| Compound | Space group | expt. | Functional | Average volume per atom [Å^3/atom] |
|---|---|---|---|---|
| wurtzite GaAs | - | GaAs (F-43m): volume = 22.59 Å³/atom (diffraction) | r²SCAN | 22.9 |
| BaCd2CSe | P3m1 | - | GGA-PBEsol | 23.1 |